DFT results

hexagonal calcium telluride (space group P6_3/mmc), +0.5% strain applied along the [1-100] axis / PET-OMat-S+D3(BJ) (machine-learned potential) / isotropic average of the lattice thermal conductivity tensor at 300 K 5.777 W m-1 K-1 / phonon thermal conductivity perpendicular to the c-axis at 300 K 5.322 W m-1 K-1 / lattice contribution to the c-axis thermal conductivity at 300 K 6.688 W m-1 K-1 / direction-averaged lattice contribution to the thermal conductivity at 300 K with every element isotopically pure 5.971 W m-1 K-1
tetragonal Ga2AlAs3 (space group I-4m2), biaxial ε∥ = -1%, (001) plane / PET-OMAD-S (machine-learned potential) / isotropic average of the lattice thermal conductivity tensor at 300 K 26.20 W m-1 K-1 / phonon thermal conductivity perpendicular to the c-axis at 300 K 27.99 W m-1 K-1 / direction-averaged lattice contribution to the thermal conductivity at 300 K with every element isotopically pure 26.52 W m-1 K-1
cubic Li2CuAs (space group F-43m) / r2SCAN (remark: doubtful: two programs disagree under PBEsol) / isotropic average of the lattice thermal conductivity tensor at 300 K 2.640 W m-1 K-1 / direction-averaged lattice contribution to the thermal conductivity at 300 K with every element isotopically pure 2.662 W m-1 K-1
tetragonal MgHgTe2 (space group P-4m2) / PET-OMAD-S (machine-learned potential) / isotropic average of the lattice thermal conductivity tensor at 300 K 0.770 W m-1 K-1 / phonon thermal conductivity perpendicular to the c-axis at 300 K 0.863 W m-1 K-1 / lattice contribution to the c-axis thermal conductivity at 300 K 0.584 W m-1 K-1 / direction-averaged lattice contribution to the thermal conductivity at 300 K with every element isotopically pure 0.775 W m-1 K-1
Cd2HgSeTe2 (space group Imm2) / r2SCAN (remark: doubtful: two programs disagree under PBEsol) / isotropic average of the lattice thermal conductivity tensor at 300 K 1.093 W m-1 K-1 / direction-averaged lattice contribution to the thermal conductivity at 300 K with every element isotopically pure 1.097 W m-1 K-1
trigonal Hf2Se3S (space group P-3m1) / r2SCAN+D3(BJ) / isotropic average of the lattice thermal conductivity tensor at 300 K 8.009 W m-1 K-1 / phonon thermal conductivity perpendicular to the c-axis at 300 K 10.79 W m-1 K-1 / lattice contribution to the c-axis thermal conductivity at 300 K 2.454 W m-1 K-1 / direction-averaged lattice contribution to the thermal conductivity at 300 K with every element isotopically pure 8.070 W m-1 K-1
hexagonal lithium peroxide (space group P-6m2), at p = 4 GPa / PBEsol (remark: doubtful) / isotropic average of the lattice thermal conductivity tensor at 300 K 8.329 W m-1 K-1 / lattice contribution to the c-axis thermal conductivity at 300 K 10.32 W m-1 K-1 / direction-averaged lattice contribution to the thermal conductivity at 300 K with every element isotopically pure 8.386 W m-1 K-1
MgAgAs-type LuNiSb, at p = 8 GPa / PET-OMAD-S (machine-learned potential) / isotropic average of the lattice thermal conductivity tensor at 300 K 12.79 W m-1 K-1 / direction-averaged lattice contribution to the thermal conductivity at 300 K with every element isotopically pure 12.88 W m-1 K-1; vs measured: LuNiSb (F-43m) at ambient pressure: thermal conductivity = 5.9 W/(m K) (polycrystal, 300 K, less the electrons' part, laser flash)
gallium antimonide, biaxial ε∥ = +1%, (001) plane / PBEsol / isotropic average of the lattice thermal conductivity tensor at 300 K 30.39 W m-1 K-1 / phonon thermal conductivity perpendicular to the c-axis at 300 K 30.48 W m-1 K-1 / lattice contribution to the c-axis thermal conductivity at 300 K 30.21 W m-1 K-1 / direction-averaged lattice contribution to the thermal conductivity at 300 K with every element isotopically pure 31.14 W m-1 K-1; vs measured: unstrained GaSb (F-43m): thermal conductivity = 36 W/(m K) (300 K, handbook value), thermal conductivity = 40 W/(m K) (300 K), thermal conductivity = 32 W/(m K)
orthorhombic gallium vanadate (space group Cmcm) / r2SCAN / isotropic average of the lattice thermal conductivity tensor at 300 K 13.31 W m-1 K-1 / direction-averaged lattice contribution to the thermal conductivity at 300 K with every element isotopically pure 13.39 W m-1 K-1
tetragonal B2AsSb (space group P-4m2), [100], [001] shear strain component = +1.5% / PET-OMat-S (machine-learned potential) / isotropic average of the lattice thermal conductivity tensor at 300 K 247.1 W m-1 K-1 / phonon thermal conductivity perpendicular to the c-axis at 300 K 283.0 W m-1 K-1 / lattice contribution to the c-axis thermal conductivity at 300 K 175.3 W m-1 K-1 / direction-averaged lattice contribution to the thermal conductivity at 300 K with every element isotopically pure 312.4 W m-1 K-1
LiBeBi (space group P63mc) / r2SCAN (remark: doubtful: two programs disagree under PBEsol) / isotropic average of the lattice thermal conductivity tensor at 300 K 6.630 W m-1 K-1 / lattice contribution to the c-axis thermal conductivity at 300 K 8.464 W m-1 K-1 / direction-averaged lattice contribution to the thermal conductivity at 300 K with every element isotopically pure 6.644 W m-1 K-1
monoclinic HfO2 (space group P21/c) / PET-OMAD-S (machine-learned potential) / isotropic average of the lattice thermal conductivity tensor at 300 K 11.43 W m-1 K-1 / direction-averaged lattice contribution to the thermal conductivity at 300 K with every element isotopically pure 11.47 W m-1 K-1; vs measured: thermal conductivity = 1.67 W/(m K) (monoclinic, 311 K)
orthorhombic B2NP (space group Pmc2_1), biaxial ε∥ = +3.6%, (001) plane / PET-OMat-S (machine-learned potential) / isotropic average of the lattice thermal conductivity tensor at 300 K 28.86 W m-1 K-1 / direction-averaged lattice contribution to the thermal conductivity at 300 K with every element isotopically pure 29.76 W m-1 K-1
orthorhombic SnSi7 (space group Pmm2) / PET-OMAD-S (machine-learned potential) / isotropic average of the lattice thermal conductivity tensor at 300 K 28.43 W m-1 K-1 / direction-averaged lattice contribution to the thermal conductivity at 300 K with every element isotopically pure 30.22 W m-1 K-1
Mg4ZnS5 (space group I-4m2) / r2SCAN / isotropic average of the lattice thermal conductivity tensor at 300 K 16.29 W m-1 K-1 / phonon thermal conductivity perpendicular to the c-axis at 300 K 19.64 W m-1 K-1 / direction-averaged lattice contribution to the thermal conductivity at 300 K with every element isotopically pure 17.07 W m-1 K-1
MgZn2S3 (space group P3m1), at 2 GPa / r2SCAN / isotropic average of the lattice thermal conductivity tensor at 300 K 18.45 W m-1 K-1 / phonon thermal conductivity perpendicular to the c-axis at 300 K 20.23 W m-1 K-1 / lattice contribution to the c-axis thermal conductivity at 300 K 14.89 W m-1 K-1 / direction-averaged lattice contribution to the thermal conductivity at 300 K with every element isotopically pure 19.34 W m-1 K-1
delafossite YCuO2 (space group R-3m), +3% shear strain between [11-20] and [1-100] / PBEsol (remark: doubtful: differences from other cells or methods may come from unequal k-meshes, smearings or other settings) / isotropic average of the lattice thermal conductivity tensor at 300 K 15.95 W m-1 K-1 / phonon thermal conductivity perpendicular to the c-axis at 300 K 14.70 W m-1 K-1 / lattice contribution to the c-axis thermal conductivity at 300 K 18.45 W m-1 K-1 / direction-averaged lattice contribution to the thermal conductivity at 300 K with every element isotopically pure 16.15 W m-1 K-1
stannite copper zinc silicon selenide / r2SCAN (remark: doubtful) / isotropic average of the lattice thermal conductivity tensor at 300 K 5.726 W m-1 K-1 / phonon thermal conductivity perpendicular to the c-axis at 300 K 5.832 W m-1 K-1 / lattice contribution to the c-axis thermal conductivity at 300 K 5.512 W m-1 K-1 / direction-averaged lattice contribution to the thermal conductivity at 300 K with every element isotopically pure 5.790 W m-1 K-1
sinoite (disilicon dinitride oxide), biaxial ε∥ = -1.6%, (100) plane / PET-MAD-S 1.6 (machine-learned potential) / isotropic average of the lattice thermal conductivity tensor at 300 K 84.15 W m-1 K-1 / direction-averaged lattice contribution to the thermal conductivity at 300 K with every element isotopically pure 85.52 W m-1 K-1
gallium arsenide / PET-OMat-S (machine-learned potential) / isotropic average of the lattice thermal conductivity tensor at 300 K 31.59 W m-1 K-1 / direction-averaged lattice contribution to the thermal conductivity at 300 K with every element isotopically pure 32.22 W m-1 K-1; vs measured: thermal conductivity = 46 W/(m K) (typical value)
NaTlCu2Te2 (space group P-3m1) / r2SCAN / isotropic average of the lattice thermal conductivity tensor at 300 K 0.994 W m-1 K-1 / phonon thermal conductivity perpendicular to the c-axis at 300 K 1.339 W m-1 K-1 / lattice contribution to the c-axis thermal conductivity at 300 K 0.304 W m-1 K-1 / direction-averaged lattice contribution to the thermal conductivity at 300 K with every element isotopically pure 0.998 W m-1 K-1
trigonal Mg2BeZn3Te6 (space group P3m1) / PBEsol (remark: doubtful) / isotropic average of the lattice thermal conductivity tensor at 300 K 8.120 W m-1 K-1 / lattice contribution to the c-axis thermal conductivity at 300 K 5.051 W m-1 K-1 / direction-averaged lattice contribution to the thermal conductivity at 300 K with every element isotopically pure 8.392 W m-1 K-1
rhombohedral aluminum monotelluride (space group R-3m) / rev-vdW-DF2 (remark: doubtful: two programs disagree under rev-vdW-DF2) / isotropic average of the lattice thermal conductivity tensor at 300 K 10.41 W m-1 K-1 / phonon thermal conductivity perpendicular to the c-axis at 300 K 14.84 W m-1 K-1 / direction-averaged lattice contribution to the thermal conductivity at 300 K with every element isotopically pure 11.17 W m-1 K-1
AlBAs2 (space group R3m), +1% biaxial strain in the (0001) plane / PET-MAD-S 1.6+D3(BJ) (machine-learned potential) / isotropic average of the lattice thermal conductivity tensor at 300 K 79.15 W m-1 K-1 / phonon thermal conductivity perpendicular to the c-axis at 300 K 76.10 W m-1 K-1 / lattice contribution to the c-axis thermal conductivity at 300 K 85.25 W m-1 K-1 / direction-averaged lattice contribution to the thermal conductivity at 300 K with every element isotopically pure 80.01 W m-1 K-1
Cd2SeS (space group P-4m2), 3 + 3 superlattice / PET-OMat-S (machine-learned potential) (remark: doubtful: the k-mesh, or the interpolation on it, may be too coarse) / isotropic average of the lattice thermal conductivity tensor at 300 K 8.009 W m-1 K-1 / lattice contribution to the c-axis thermal conductivity at 300 K 7.481 W m-1 K-1 / direction-averaged lattice contribution to the thermal conductivity at 300 K with every element isotopically pure 8.220 W m-1 K-1
rhombohedral In3Al2Sb5 (space group R3m) / PET-OMat-S (machine-learned potential) / isotropic average of the lattice thermal conductivity tensor at 300 K 8.712 W m-1 K-1 / phonon thermal conductivity perpendicular to the c-axis at 300 K 10.26 W m-1 K-1 / lattice contribution to the c-axis thermal conductivity at 300 K 5.625 W m-1 K-1 / direction-averaged lattice contribution to the thermal conductivity at 300 K with every element isotopically pure 8.785 W m-1 K-1
ZnAlPSe (space group R3m) / r2SCAN / isotropic average of the lattice thermal conductivity tensor at 300 K 23.99 W m-1 K-1 / phonon thermal conductivity perpendicular to the c-axis at 300 K 26.23 W m-1 K-1 / lattice contribution to the c-axis thermal conductivity at 300 K 19.50 W m-1 K-1 / direction-averaged lattice contribution to the thermal conductivity at 300 K with every element isotopically pure 25.39 W m-1 K-1
Al3P2As (space group I-4m2), -0.5% biaxial strain in the (110) plane / PET-OMat-S (machine-learned potential) / isotropic average of the lattice thermal conductivity tensor at 300 K 43.87 W m-1 K-1 / phonon thermal conductivity perpendicular to the c-axis at 300 K 49.82 W m-1 K-1 / lattice contribution to the c-axis thermal conductivity at 300 K 31.96 W m-1 K-1 / direction-averaged lattice contribution to the thermal conductivity at 300 K with every element isotopically pure 43.87 W m-1 K-1
Mg3ZnO4 (space group R-3m) / r2SCAN / isotropic average of the lattice thermal conductivity tensor at 300 K 12.60 W m-1 K-1 / phonon thermal conductivity perpendicular to the c-axis at 300 K 15.73 W m-1 K-1 / lattice contribution to the c-axis thermal conductivity at 300 K 6.347 W m-1 K-1 / direction-averaged lattice contribution to the thermal conductivity at 300 K with every element isotopically pure 13.22 W m-1 K-1
tetragonal LiBaAlSb2 (space group I-4m2) / r2SCAN / isotropic average of the lattice thermal conductivity tensor at 300 K 1.897 W m-1 K-1 / phonon thermal conductivity perpendicular to the c-axis at 300 K 2.185 W m-1 K-1 / lattice contribution to the c-axis thermal conductivity at 300 K 1.321 W m-1 K-1 / direction-averaged lattice contribution to the thermal conductivity at 300 K with every element isotopically pure 1.926 W m-1 K-1
rhombohedral silver tantalate (space group R-3c) / PBEsol / isotropic average of the lattice thermal conductivity tensor at 300 K 4.519 W m-1 K-1 / phonon thermal conductivity perpendicular to the c-axis at 300 K 4.376 W m-1 K-1 / lattice contribution to the c-axis thermal conductivity at 300 K 4.805 W m-1 K-1 / direction-averaged lattice contribution to the thermal conductivity at 300 K with every element isotopically pure 4.524 W m-1 K-1